We ran optB88-vdW on HfMo2N2 (Immm) and found that its formation enthalpy is -0.90 eV atom⁻¹.

When cubic ErNiAs (#216) is calculated with N12, the minimum optical phonon frequency ω$_{min}$ at the Γ point (imaginary modes negative) is 152.7 1/cm.

We ran DFT (PBEsol) on VPd3 (Fmmm) (+1% biaxial strain in the (001) plane) and found that its average volume per atom is 14.2 Å^3/atom. Experiment gives unstrained VPd3 (I4/mmm) a volume of 14.34 Å³/atom (diffraction).

When tetragonal Al$_{5}$PtNi$_{2}$ (#139) is calculated with HSE06 hybrid DFT, the average DOS within approximately ±0.2 eV of the Fermi level is 0.171 states/eV per atom, the VRH shear modulus G is 62.78 GPa, the polycrystalline Young's modulus (Hill) is 166.0 GPa, the stiffness matrix element C11 is 243.0 GPa, the stiffness matrix element C12 is 95.45 GPa and the stiffness matrix element C13 is 136.1 GPa.